{"formula": "phosphosilicate glass (PSG) with P:Si = 1:8 (Si32P4O74 model)", "case": "reaction P-O + NH3 → P-NH2 + H-O of one molecule with one P-O bond, in the pre-reaction complex at a representative 1.56 Å P–O bond, attacked P coordinated by 4 O, leaving O by 1 P and 1 Si at 143° to the bond", "xc": "r2SCAN+rVV10", "remark": "the glass is a bond-switching model; other bonds change too", "Bader charge on the attacked P atom [e]": 3.77, "q_Bader(leaving O) [e]": -1.60, "AIM charge on the nitrogen atom from the reactant molecule [e]": -1.32, "q_Bader(transferred H) [e]": 0.46}
{"formula": "AlMeCl2 adsorbed on bare Ru(0001)", "case": "coverage 0.99 per nm², reacted: split into AlCH3Cl (on Ru) and Cl (on Ru), 1 Al-Cl bond opened", "xc": "r2SCAN+rVV10", "remark": "this method missed its lab check; counts from the monomer, though the vapour can be largely dimers; other products may be lower", "reactive adsorption energy from the gas (negative if exothermic) [eV]": -2.84}
{"formula": "gaseous diethylamine (HNEt2)", "case": "N atom (bonded to H and 2 C), free molecule", "xc": "HSE06 ΔSCF on r2SCAN+rVV10 geometries", "binding energy Eb of the nitrogen 1s level with respect to the vacuum level on a scale anchored to one measured peak [eV]": 404.47, "N 1s XPS peak shift in binding energy, referenced to N with 3 bonded H neighbours in NH3 vapour [eV]": -1.05}
{"formula": "hydroxylated α-Al2O3(0001) surface with 15.3 bridging OH groups per nm²", "case": "C atom (in C2H7OSi; bonded to 3 H and Si; one of 2 alike) of the adsorbed product of the step O-SiMe2(NMe2)* + H2O → O-SiMe2(OH)* + HNMe2 (earlier: SiMe2(NMe2)2 binds at O-H and loses NMe2 as HNMe2), adsorbate coverage of 0.73 per nm²", "xc": "HSE06 ΔSCF on r2SCAN+rVV10 geometries", "remark": "not checked against measurements; the product may have lower forms", "C 1s binding energy shift relative to C bonded to 3 H and one Si in gas-phase SiMe2(NMe2)2 [eV]": -1.14}
{"formula": "gaseous [LiCl]2", "case": "name: lithium chloride dimer", "xc": "PBE0-D3(BJ)//ωB97X-D3(BJ)", "remark": "not checked against measurements", "first vertical ionization energy [eV]": 10.25, "adiabatic ionisation potential (AIP) [eV]": 9.25}
{"formula": "β-Si3N4", "sg": "P63/m", "case": "Rh on Si's site, net spin 2 μB at charge -1 and 3 μB at charge -2", "xc": "HISS", "remark": "this method missed its lab check", "charge-state transition level (-/2-) referenced to the VBM [eV]": 3.54, "charge-state transition level (-/2-) under the CBM [eV]": 3.08}
{"formula": "a-SiO2 with a surface OH coverage of 4.1 per nm²", "case": "tetrakis(tert-butoxo)hafnium adsorbed on a full inhibitor layer of butylphosphonic acid (bound by BuPO3H2 + OH* → PC4H10O3* + H2O; 3.4 per nm²), 1.45 nm² slab cell, gas phase at 10 Pa", "xc": "transition-state theory on r2SCAN+rVV10", "remark": "not checked against measurements; crowded by its periodic images; one patch of a glass that a learned potential made; the slab has a lower form; with estimated vibrations", "base-10 logarithm of the equilibrium fractional coverage of the intact adsorbate at 250 °C, without reactions": -8.7}
{"formula": "bare NiAl (110) substrate", "case": "reacted O2 (split into 2 × O (on Al and Ni)), adsorbate coverage of 1.08 per nm²", "xc": "r2SCAN on r2SCAN+rVV10 geometries", "remark": "other products may be lower", "post-adsorption work function φ [eV]": 4.96}
{"formula": "amorphous In-Ga-Zn oxide (In:Ga:Zn = 1:3:6)", "case": "O atom (bonded to 1 Ga and 3 Zn at 1.95 to 2.09 Å), defect-free, quenched sample 4", "xc": "r2SCAN with semicore states", "remark": "such values missed their lab check; a learned potential made the glass", "¹⁷O NMR quadrupolar coupling parameter C_Q [MHz]": 4.59}
{"formula": "amorphous In-Ga-Zn oxide (In:Ga:Zn = 3:2:1)", "case": "O atom (bonded to 1 In, 1 Ga and 1 Zn; 2.73 Å from the defect) at an O vacancy holding two H (charge 0; as two H on metals; the missing O was bonded to 2 In and 1 Zn; nearest metals In at 2.0 Å, Zn at 2.3 Å, In at 2.4 Å, Ga at 2.8 Å and Ga at 3.4 Å)", "xc": "HSE06 on r2SCAN geometries", "remark": "such values missed their lab check; a learned potential made the glass", "¹⁷O NMR quadrupolar coupling parameter C_Q [MHz]": -3.93}
{"formula": "OH⁻-induced splitting of the Hf–N bond in the oxidized hafnium nitride surface model Hf(OH)3-NH2 under aqueous conditions", "case": "3 additional explicit water molecules, 1 M etchant, hydrolysis", "xc": "DLPNO-CCSD(T)/CBS//B3LYP-D4 plus ωB97M-V/SMD solvation", "remark": "this method missed its lab check; includes the metal's uptake of water; the metal may hold too few waters", "Gibbs energy change ΔG for forming the prereaction complex from the separated reactants at 25 °C [kJ mol⁻¹]": -142.6, "G(TS) − ΣG(isolated reactants) for Hf–N bond cleavage at 25 °C [kJ mol⁻¹]": -92.5, "G(product complex) − G(separated reactants) at 25 °C [kJ mol⁻¹]": -125.8}
{"formula": "SiBrCl adsorbed on Si/Ti-terminated C54-TiSi2(131) (axes a < b < c)", "xc": "RPBE//rev-vdW-DF2", "remark": "the same calculation in rev-vdW-DF2 missed its lab check; some starts fell apart, so it may be short-lived", "reaction energy of formation from gaseous HCl, SiH4, HBr and H2 [eV]": -2.73}
{"formula": "a single H adatom on bare AlN(10-10)", "xc": "transition-state theory on HSE06//r2SCAN+rVV10 with r2SCAN+rVV10's prefactor", "remark": "the same calculation in r2SCAN+rVV10 missed its lab check on barriers", "single-path hopping rate in the most favourable direction at 25 °C [s⁻¹]": 7.2e-14, "single-path hopping rate in the most favourable direction at 100 °C [s⁻¹]": 1.5e-08, "single-path hopping rate in the most favourable direction at 250 °C [s⁻¹]": 0.018, "single-path hopping rate in the most favourable direction at 400 °C [s⁻¹]": 46}
{"formula": "Cl-loss channel forming Zr(NH2)2⁻ in DEA to gaseous ZrCl(NH2)2", "xc": "ωB97M-V//ωB97X-D3(BJ)", "remark": "not checked against measurements", "0 K thermochemical threshold energy [eV]": 4.99}
{"formula": "TiNi2Cu", "sg": "Pmmn, no. 59", "case": "a < c < b", "xc": "DFT (r2SCAN)", "lattice parameter a [Å]": 4.190, "lattice constant b [Å]": 5.136, "unit-cell parameter c [Å]": 4.384, "measured": "a = 5.067, b = 4.216, c = 4.495 Å (on the paper's own axes)"}
{"formula": "substitutional Cl on the O site in amorphous Ga-Zn-O (Ga:Zn = 1:5)", "xc": "HSE06 (relaxed in HSE06)", "remark": "a learned potential made the glass; not checked against measurements; some of its traps are shallow in r2SCAN, and may ionise in a larger cell", "standard deviation of the ε(+1/-1) transition level across defect sites [eV]": 0.44}
{"formula": "Fe-doped tetragonal (P42/nmc) HfO2 with Fe on 18.8% of cation sites and compensating vacancies on 4.69% of O sites", "case": "zero stress, one Hf26Fe6O61 special quasirandom structure (SQS)", "xc": "r2SCAN+rVV10", "remark": "the tetragonal cell is distorted, and is tetragonal only on average", "average effective coordination number of Fe": 4.8, "d_mean(Fe), bond length [Å]": 1.975, "average effective coordination number of Hf": 6.7, "d_mean(Hf), bond length [Å]": 2.129, "average effective coordination number of O": 3.3, "d_mean(O), bond length [Å]": 2.102}
{"formula": "aqueous [VF(H2O)5]²⁺", "case": "octahedral, triplet", "xc": "ωB97M-V/SMD//B3LYP-D4 with no outer waters", "IAO-derived charge on the vanadium atom [e]": 1.56, "IAO charge q(F) of the ligand atom [e]": -0.57, "IAO group charge averaged over the water ligands [e]": 0.20, "most positive IAO partial charge among the hydrogen atoms [e]": 0.453, "electron spin population at the vanadium centre": 1.96}
{"formula": "missing oxygen atom in amorphous In-Zn oxide with an In-to-Zn atomic ratio of 1:1", "case": "162-atom supercell, sample 1", "xc": "HSE06 (relaxed in HSE06)", "remark": "a learned potential made the glass; not checked against measurements; the RPA puts such levels lower in energy; corrected for the glass's own relaxation", "E_CBM − ε(+2/0), each charge state in its own ground-state site [eV]": -0.29}
{"formula": "scission of surface-bound Hf(NH3)Cl2 into surface-bound HfCl2 and NH3 on the Hf/N termination of HfN(100)", "xc": "optB88-vdW//rev-vdW-DF2", "remark": "this method puts whole depositions too far uphill; the program warned about an electronic state", "surface reaction energy ΔE, each adsorbate in its own cell [eV]": -0.03}
{"formula": "anatase (titanium dioxide)", "case": "F dopant on an O site (FO), lowest-energy configuration for each charge state", "xc": "hybrid DFT (HSE06)", "remark": "not checked against measurements", "relaxation volume in charge state +1 with the Fermi level at the valence band maximum [Å³]": 2.2, "relaxation volume (charge state +1, electron reservoir at the CBM) [Å³]": 1.9, "biaxial strain coefficient of the formation energy ((001) plane, tensile strain positive) in charge state +1, Fermi energy at the valence-band maximum [meV/%]": -14, "dE_f/dε for uniaxial stress ∥ [100] (ε > 0 in tension, q = +1, EF = E_VBM, min. over orientations) [meV/%]": -10, "max ∂E_form/∂ε for [100] uniaxial stress, tension positive, maximum taken over orientations, charge state q = +1, εF = VBM [meV/%]": -1}
{"formula": "self-trapped holes (a peroxide at charge +2) in amorphous In-Ga-Zn oxide (In:Ga:Zn = 1:2:1)", "case": "on atoms within a few Å of an O site at the top of the valence band, originally bonded to Ga at 1.92 Å, Zn at 1.92 Å, Zn at 1.95 Å, In at 2.41 Å", "xc": "DFT (r2SCAN)", "remark": "a learned potential made the glass; not checked against measurements, and a related check on crystals missed; a single hole may be bound too weakly; one site in one model; includes a lasting rearrangement of the glass", "U_eff [eV]": -0.23}
{"formula": "Co adatom on Si-terminated fluorite CoSi2(311)", "case": "unreconstructed surface, lowest-energy termination", "xc": "DFT (r2SCAN)", "remark": "this method missed its lab check on pure metals' adatoms; its lowest form is Si vacancy plus Si adatom plus Co adatom; a lower path may exist; this ideal face wouldn't be stable in equilibrium", "diffusion barrier Em perpendicular to [0-11] [eV]": 1.82, "ΔEf + ΔEm for diffusive transport perpendicular to [0-11], stoichiometric crystal at 300 °C [eV]": 2.31, "saddle-point energy for hopping across [0-11], referenced to the unreconstructed defect [eV]": 1.77}
{"formula": "Mo(110)/Rh(111) bcc/fcc interface", "case": "listed bottom to top, common cell with 5:6 surface unit cells, peak strain 2.2%, successive crystals' close-packed directions rotated 19°", "xc": "PBEsol + Landauer transport", "remark": "the same calculation in r2SCAN missed its lab check; an idealized interface", "RA product [fΩ m²]": 1.04, "mean electron reflection probability for incidence from the lower Mo [%]": 48.8, "average reflection probability R for electrons incident from the upper Rh side [%]": 73.7, "Landauer conductance per unit cross-sectional area [×10¹⁵ S/m²]": 0.5899}